First-principles data

Within PBEsol, Ca3AsSb (Pm-3m) is found to have a volume of 32 Å³/atom. MgAl2S2Se2 (R-3m) (-1.6% biaxial strain in the (0001) plane) was studied in PBE+D3(BJ), where its volume equals 22 Å³/atom. Within SevenNet-0 (machine-learned potential), MgZnO2 (R-3m) is found to have an energy per atom referenced to the Cm structure of 33.66 meV atom⁻¹. Within PBEsol, GeHf2O6 (No. 5) is found to have a density of 5.744 g cm⁻³, an avg. NN distance rNN of 1.838 Å, an a of 9.381 Å, a b-axis length of 6.153 Å, a c-axis lattice parameter of 5.526 Å and an angle β between the conventional lattice vectors a and c of 107.7 deg. Within PBEsol, NiFeCr4S8 (No. 216) (remark: not the ground state) is found to have a density of 4.354 g cm⁻³, an avg. NN distance rNN of 2.205 Å, an a of 9.594 Å and an average of the 4 shortest interatomic distances from the Ni site of 2.130 Å. Within PBE, rutile FeF2 (P42/mnm) (-1% uniaxial strain along [100]) is found to have a c-axis lattice parameter of 3.356 Å, a density of 4.176 g cm⁻³, an avg. NN distance rNN of 1.994 Å, a minimum first-shell distance around F of 1.994 Å, a longest F bond length in the first coordination shell of 2.148 Å and an average strain perpendicular to the loading direction of 0.410 %. Measurements on unstrained FeF2 (rutile, P42/mnm) find a = 4.696, c = 3.308 Å (single crystal, 298 K, single-crystal X-ray diffraction) and a density of 4.28 g/cm³. Within r2SCAN, TiFeH2 (Cmmm) is found to have a net magnetic moment μ of 0.0 μ_B/atom. BaCaCd2O4 (P4/mmm) was studied in MACE-MPA-0 (machine-learned potential), where its elastic stiffness coefficient c11 equals 192.6 GPa, its elastic stiffness coefficient c12 equals 114.8 GPa, its elastic stiffness coefficient c13 equals 6.01 GPa, its elastic stiffness coefficient c33 equals 124.1 GPa and its elastic stiffness coefficient c44 equals -12.46 GPa. Fe (I4/mmm) (+2.4% uniaxial strain along [001]) was studied in LDA, where its net magnetic moment μ equals 0.0 μ_B/atom. Measurements on Fe (bct, I4/mmm) find a saturation moment per atom of 2.2 μB (40 K, 0.8 nm film on MgO(001), Au capped, polarised neutron reflection). Within PBEsol, Na3As (No. 225) (uniaxial strain ∥ [110]: -1.5%) is found to have a calculated Eg^dir of 0.223 eV. Ag3AsSe3 (No. 161) (+0.5% (0001) biaxial strain) was studied in PBEsol, where its hole effective mass (harmonic mean over directions) equals 0.347 m₀, its energy relative to the unstrained structure equals 0.169 meV atom⁻¹ and its average in-plane stress (tensile positive) equals 0.260 GPa. Hg2Cd2SeSTe2 (No. 25) (+1% (001) biaxial strain) was studied in PET-OMat-S+D3(BJ) (machine-learned potential), where its volume equals 31 Å³/atom. Within r²SCAN+D3(BJ), LiDyPCl (R3m) is found to have a net magnetic moment μ of 1.3 μ_B/atom. Within WC, Si2COS (No. 9) is found to have a me* of 0.62 m₀. CoAl2 (No. 164) (pressurized to 2 GPa) was studied in r2SCAN, where its net magnetic moment μ equals 0.3 μ_B/atom. Within SevenNet-0 (machine-learned potential), CaSrRu2O6 (No. 44) is found to have a lowest optical phonon frequency at Γ (imaginary shown as negative) of 43.25 cm^-1. Within GFN1-xTB (tight binding), B3NP2 (No. 44) (+2% (100) biaxial strain) is found to have a hole effective mass (harmonic mean over directions) of 0.328 m₀, an energy relative to the unstrained structure of 12.75 meV atom⁻¹ and an average in-plane stress (tensile positive) of 10.13 GPa. H2TaNbO6 (No. 146) was studied in MACE-MPA-0 (machine-learned potential) (remark: without LO-TO splitting), where its ω_max(Γ) equals 1251 cm^-1. Within r²SCAN+D3(BJ), Cu2InAlS4 (No. 82) is found to have a calculated band gap of 1.2 eV. Within PBE, FeSi-type RuSi is found to have a lowest optical phonon frequency at Γ (imaginary shown as negative) of 158.1 cm^-1. NiAs-type PtBi (P63/mmc) was studied in r2SCAN, where its volume equals 23 Å³/atom. Experiment gives it a volume of 22.13 Å³/atom (diffraction). Within r2SCAN, Bi4AsO4I (No. 12) (uniaxial strain ∥ [001]: -0.75%) is found to have a volume of 20 Å³/atom. Al2NP (No. 115) (Pm-ordered, unlike-pair fraction 67%) was studied in r2SCAN, where its total-energy difference E − E(ordered R3m) equals -66.39 meV atom⁻¹. Within PBEsol, CsLaS2 (No. 166) (+3% (0001) biaxial strain) (remark: without LO-TO splitting) is found to have an ω_max(Γ) of 226 cm^-1. Within PET-OMAD-S (machine-learned potential), SnGe (No. 51) (+1.5% [100]/[010] shear strain) is found to have a lowest optical phonon frequency at Γ (imaginary shown as negative) of 46.29 cm^-1. ZrTi3O8 (No. 12) (pressurized to 6 GPa) was studied in PBE, where its volume equals 11 Å³/atom. Within vdW-DF-cx, TiO2(B) (No. 12) (uniaxial strain ∥ [010]: +0.75%) is found to have a me* of 2.09 m₀. Measurements on unstrained TiO2 (anatase, I41/amd) find an electron mass of 1 m_e (smallest effective mass, slightly oxygen-deficient). Within PBEsol, YNi2B2C (No. 139) (uniaxial strain ∥ [001]: -3%) is found to have a volume of 10 Å³/atom. HfNbV2O8 (No. 12) (+1.2% (100) biaxial strain) was studied in PBE, where its volume equals 11 Å³/atom. Within HSE06, NaLiMn2Te4 (No. 6) is found to have a largest local magnetic moment (spin contribution) of 4.429 μ_B. Within PBEsol, Y2AlSi2 (No. 71) (+1.5% (001) biaxial strain) is found to have a volume of 20 Å³/atom. In experiments on unstrained Y2AlSi2 (Immm), the volume is 20.17 Å³/atom (diffraction). ZrS (No. 129) (-0.75% (001) biaxial strain) was studied in SevenNet-l3i5 (machine-learned potential), where its volume equals 18 Å³/atom. When unstrained ZrS (P4/nmm) is measured, the volume is 19.88 Å³/atom (diffraction).